Calculated properties

YSc2GaN4 [R3m] by DFT-PBEsol -> calculated smallest direct gap 1.427 eV
trigonal InGaAl2Sb4 [P3m1], P3m1-ordered, unlike-pair fraction 40% by MACE-MPA-0 (machine-learned potential) -> volume 31 Å³/atom
monoclinic AsSbSeTe2 [Cm] by DFT-HSE06 (remark: doubtful: the step to a band edge, which was taken from another method's bands, may not hold here) -> calculated smallest direct gap 0.510 eV
ScNbO4 [Cmmm] by DFT-PBEsol -> volume 12 Å³/atom
gallium monoarsenide (GaAs) by DFT-PBE -> volume 24 Å³/atom [measured: volume = 22.59 Å³/atom (diffraction)]
tetragonal ScInN2 [P4/mmm] by PW91 -> formation energy -0.8 eV/atom
Sc3NTe3 [P-62m] by PET-OMat-S (machine-learned potential) -> lowest optical phonon at the zone centre (negative if imaginary) 61.11 cm⁻¹
rhombohedral IrCu5 [R-3m] by rev-vdW-DF2 -> density of states within about 0.2 eV of the Fermi level 0.611 states/eV per atom
h-boron nitride [P6_3/mmc], shear strain of +5.4% between the [1-100] and [11-20] directions by rev-vdW-DF2 -> electron effective mass 0.53 m_e
rhombohedral RuFe3C4 [R3] by PET-OMat-S (machine-learned potential) -> volume 9 Å³/atom
trigonal TaNbGe [P3m1] by DFT (LDA) -> volume 17 Å³/atom
rhombohedral CdZn4SSe4 [R3m] by PET-OMAD-S (machine-learned potential) -> lowest optical phonon at the zone centre (negative if imaginary) 31.33 cm⁻¹